Crystal	Symmetry	Case	expt.	Functional	Remark	Result
intermetallic RuPt	P4/mmm, no. 123	-	-	HISS	-	wavenumber of the lowest-lying optical phonon at the Brillouin zone centre (negative if imaginary) 170.3 cm^-1
LiMgPtAs	F-43m	-	-	DFT (r2SCAN)	-	ΔE_f -0.64 eV/atom
intermetallic V₃Mo₅	P4/mmm, no. 123	(001) in-plane biaxial strain of -1.5%	-	SevenNet-0 (machine-learned potential)	-	wavenumber of the lowest-lying optical phonon at the Brillouin zone centre (negative if imaginary) 47.21 cm^-1
intermetallic Hf₂CoSn₃	Cmmm, no. 65	-	-	DFT (r2SCAN)	-	wavenumber of the lowest-lying optical phonon at the Brillouin zone centre (negative if imaginary) -76.24 cm^-1
Mg2CdSnS4	R3m	-	-	DFT (PBEsol)	-	V/N 19.6 Å^3/atom
intermetallic Sc₂Pd₃In₂	R3̄m, no. 166	-	-	DFT (r2SCAN)	-	N(E) within ~0.2 eV of E_F 0.378 states/eV per atom
intermetallic RuCuZn₂	Fm3̄m, no. 225	-	-	r2SCAN+SOC	-	V/N 12.9 Å^3/atom
ZrTi2Te6	P-31m	-	-	BEEF-vdW	without LO-TO splitting	highest optical phonon frequency at Γ 236 cm^-1
intermetallic MoPt₈	I4/mmm, no. 139	-	-	DFT (PBEsol)	without LO-TO splitting	highest optical phonon frequency at Γ 189 cm^-1
cesium rubidium silver antimonide (CsRbAgSb)	Ama2, no. 40	-	-	DFT (r2SCAN)	-	V/N 40.5 Å^3/atom
intermetallic AuNi₂	I4/mmm, no. 139	-	-	EAM (force field)	-	θ_D from the mean sound velocity 202.7 K
V2CN	P-6m2	-	-	optB88-vdW	without LO-TO splitting	highest optical phonon frequency at Γ 687 cm^-1
MgPb2SnTe2S2	P2/m	-	-	DFT (PBEsol)	-	θ_D from the mean sound velocity 221.2 K
VO2	P63mc	-	V2O4 (P21/c): formation enthalpy -342 kcal/mol (298 K)	BEEF-vdW	-	ΔE_f -2.21 eV/atom
ScAl3Ir4	Im-3m	-	-	TPSS	-	N(E) within ~0.4 eV of E_F 0.232 states/eV per atom
BaCaAu4Si4	Cmmm	-	-	DFT (LDA)	doubtful: it includes the strain energy of another functional's geometry	ΔE_f -0.53 eV/atom
MoSSe	P2₁/m, no. 11	-	-	r2SCAN+rVV10	-	wavenumber of the lowest-lying optical phonon at the Brillouin zone centre (negative if imaginary) 132.1 cm^-1
intermetallic Ag₂In	Cm, no. 8	-	-	PET-OMat-S (machine-learned potential)	without LO-TO splitting	highest optical phonon frequency at Γ 156 cm^-1
La4Te3SeS3	C2	-	-	DD-r2SCANH	-	theoretical smallest valence-to-conduction band gap at the same k-point 2.910 eV
Al₂OS₇W₂	Imm2, no. 44	-	-	DFT (PBEsol)	doubtful: the cell and its end members may not have kept one structure	WAlO₄–WAlS₄ mixing energy (Cmmm endmembers as reference) 36.65 meV atom⁻¹
zirconium nickel boride (ZrNi₃B)	Pm3̄m, no. 221	-	-	DFT (r2SCAN)	-	wavenumber of the lowest-lying optical phonon at the Brillouin zone centre (negative if imaginary) -107.4 cm^-1
Na₃P₂SbSr₃	P6̄2m, no. 189	-	-	PET-OMAD-S (machine-learned potential)	without LO-TO splitting	highest optical phonon frequency at Γ 218 cm^-1
intermetallic Mg₂Ta₂Ti	I4/mmm, no. 139	-	-	optB88-vdW	doubtful: it includes the strain energy of another functional's geometry	ΔE_f 0.15 eV/atom
fluorite-type Ga₂Pt	Fm3̄m, no. 225	-1% strain applied along the [001] axis	unstrained Ga2Pt (Fm-3m): resistivity 19.05 μΩ cm (single crystal, 293 K, four-probe)	DFT (r2SCAN)	-	wavenumber of the lowest-lying optical phonon at the Brillouin zone centre (negative if imaginary) 164.1 cm^-1; ρ_ph(300 K) in the ab plane 10.88 μΩ cm; c-axis ρ_e-ph at room temperature 11.39 μΩ cm; electron-phonon coupling strength λ 0.703; mean free path of electrons at room temperature 7.896 nm